First-principles data

half-Heusler NbIrGe by HSE06 hybrid DFT → E_f -0.8 eV/atom
Fe22GaB6 (space group Fm-3m) by r2SCAN meta-GGA → E_f -0.1 eV/atom
ZnV2O6 (space group C2/c, monoclinic) by r2SCAN+U → bulk modulus B0 10 GPa; vs experiment: ZnV2O6 (monoclinic ambient phase, C2/m): bulk modulus = 129 GPa (300 K, high-pressure synchrotron powder XRD)
TlNbO3 (space group P21/c) by r2SCAN meta-GGA → r2SCAN high-frequency relative permittivity 6.06
La2O2(SeO4) (space group C2/c, monoclinic) by HSE06 hybrid DFT → E_f -2.4 eV/atom
NaAlO2 (space group Pbca, orthorhombic) by r2SCAN meta-GGA → E_f -2.8 eV/atom; vs experiment: NaAlO2 (Pna21): formation enthalpy = -1133 kJ/mol (298 K)
MgZrF6 (space group R-3, rhombohedral) by r2SCAN meta-GGA → bulk modulus B0 10 GPa
Li2Cr2O7 (space group P-3, trigonal) by r2SCAN+rVV10 → mean atomic volume 11 Å³ per atom